{"formula": "SiGe2", "sg": "C2221", "xc": "N12-SX", "computed band gap Eg [eV]": 1.35}
{"formula": "intermetallic Hf5Au", "sg": "P4/mmm", "xc": "HSE06 hybrid DFT", "formation energy per atom [eV per atom]": -0.15}
{"formula": "silver zinc indium selenide (AgZn2InSe4)", "sg": "I-42m", "xc": "r2SCAN meta-GGA", "V/N [Å³/atom]": 25.3}
{"formula": "In5Ga2P5As2", "sg": "R3m", "case": "-1.5% biaxial strain in the (0001) plane", "xc": "HSE06 hybrid DFT", "V/N [Å³/atom]": 24.4}
{"formula": "intermetallic BaCuZnIn", "sg": "R3m", "xc": "r2SCAN meta-GGA", "V/N [Å³/atom]": 26.2}
{"formula": "TiSnSeTe3", "sg": "P3m1", "xc": "r2SCAN meta-GGA", "remark": "doubtful: it includes the strain energy of another functional's geometry", "formation energy per atom [eV per atom]": -0.36}
{"formula": "wurtzite SiC", "case": "(11-20) in-plane biaxial strain of -0.75%", "xc": "Tersoff (force field)", "elastic strain energy [meV/atom]": 2.077, "avg. in-plane stress (+ = tension) [GPa]": -4.458}
{"formula": "Sb2OSe2", "sg": "C2/m", "xc": "HLE16", "CBM effective mass [mₑ]": 0.52}
{"formula": "SiSTe", "sg": "R-3m", "case": "+1.5% (0001) biaxial strain, out-of-plane dimension fixed", "xc": "r²SCAN+D3(BJ)", "remark": "without LO-TO splitting", "ω_max(Γ) [cm-1]": 425}
{"formula": "rubidium manganese chloride (Rb2MnCl4)", "sg": "I4/mmm", "xc": "HSE06 hybrid DFT", "V/N [Å³/atom]": 30.1, "measured": "volume 29.40 Å³/atom (diffraction)"}
{"formula": "InGaAl2P4", "sg": "Cm", "xc": "DFT-LDA", "computed minimum vertical band gap [eV]": 1.480}
{"formula": "NbRu2", "sg": "Immm", "xc": "PET-OMat-S (machine-learned potential)", "min. optical phonon freq. at Γ (imag. as negative) [cm-1]": 107.2}